When a substitutional P impurity at the C site (site 1 of 2) in Si<sub>3</sub>CGe<sub>2</sub> (Cm) (site fraction 1/6) is calculated with DFT (PBEsol), the a is 12.13 Å, the cell length b is 3.714 Å, the unit-cell parameter c is 10.31 Å, the average distance from the dopant site to its 4 nearest neighbors is 2.373 Å and the relative change in mean atomic volume is 3.265 %.
We ran r2SCAN meta-GGA on an atomically thin sheet of ordered In<sub>0.5</sub>Ga<sub>0.5</sub>S<sub>0.25</sub>Se<sub>0.75</sub> (Cm) (2-layer-thick film) (remark: doubtful) and found that its ionization potential is 6.23 eV.
When a substitutional Br impurity at the S site (site 3 of 4) in ordered In<sub>0.25</sub>Ga<sub>0.75</sub>S (P3m1) (site fraction 1/16) is calculated with r2SCAN meta-GGA, the total spin magnetic moment of the cell is 0.998 μB and the largest atomic spin magnetic moment is 0.067 μB.
We ran DFT (PBEsol) on AuAgIn (F-43m) (remark: doubtful) and found that its polycrystalline shear wave velocity is 0.325 km/s and its Debye temperature from elastic wave velocities is 39.77 K.
When the (110) surface plane of B1 strontium selenide (slab thickness = 13.2 Å) is calculated with DFT (PBEsol), the E<sub>vac</sub> − E<sub>CBM</sub> is 2.33 eV. In experiments on SrSe (Fm-3m), the electron affinity is 1.77 eV (temperature dependence of conductivity and thermionic emission).
When the (001) surface plane of ordered Ge<sub>0.5</sub>Si<sub>0.5</sub>O<sub>2</sub> (P2<sub>1</sub>/c) (slab thickness = 7.0 Å) is calculated with PBE+D3(BJ), the E<sub>vac</sub> − E<sub>CBM</sub> is 4.06 eV.
When the (11-20) surface plane of ordered Mg<sub>0.25</sub>Zn<sub>0.75</sub>S<sub>0.5</sub>Se<sub>0.5</sub> (P3m1) (slab thickness = 4.0 Å) is calculated with PBEsol+D3(BJ), the ionization potential is 6.29 eV.
When the (100) surface plane of TiW (Cmmm) (slab thickness = 11.0 Å) is calculated with r2SCAN meta-GGA, the work function φ is 3.85 eV.